DFT results

[LAK] monoclinic ZrO2 (P21/c, #14), +4.5% shear deformation between [010] and [100]: calculated VBM–CBM gap = 4.33 eV; vs measured: unstrained ZrO2 (P21/c): band gap = 5.5 eV
[PBEsol] Sn3SbO4F3 (R3, #146): volume per atom = 17.1 Å³/atom
[PBEsol] Ni7Rh (Fm-3m, #225), -2.4% (001) biaxial strain: strain energy = 12.84 meV per atom, average in-plane normal stress (+ tensile, − compressive) = -7.998 GPa
[revM11] rhombohedral Bi2Se3 (R-3m, #166), under uniaxial strain of +3% in the [1-100] direction, other dimensions fixed: calculated VBM–CBM gap = 5.26 eV; vs measured: unstrained Bi2Se3 (tetradymite, R-3m): band gap = 0.27 eV (298 K)
[MACE-MPA-0 (machine-learned potential)] RhSrO3 (P63/mmc, #194): ΔE_f = -1.72 eV atom⁻¹
[WC] TiLi2Ag2S4 (I-42m, #121): volume per atom = 20.3 Å³/atom
[r2SCAN+D3(BJ)] TiSe2 (R-3m, #166): volume per atom = 22.5 Å³/atom; vs measured: TiSe2 (P-3m1): volume = 21.60 Å³/atom (diffraction)
[PBEsol] SnSrSe2 (P4/mmm, #123): bulk modulus B = 51 GPa
[PBEsol] VAgS2 (P63/mmc, #194): spectral reflectance at 589 nm = 44.17 %, index of refraction at 589 nm = 2.476, k at 589 nm = 2.379, index of refraction at 193 nm = 1.156, k at 193 nm = 1.806
[MACE-MPA-0 (machine-learned potential)] Al7CdSr2 (P-4m2, #115): lowest q = 0 optical phonon frequency ν_opt (minus sign if imaginary) = 64.74 cm⁻¹
[HSE06] Sn3GeSi10 (R3m, #160): calculated VBM–CBM gap = 0.63 eV
[AM05] Y5LaSb6 (C2/m, #12), +3% shear deformation between [100] and [010]: density of states within about 0.4 eV of the Fermi energy = 0.174 states/eV per atom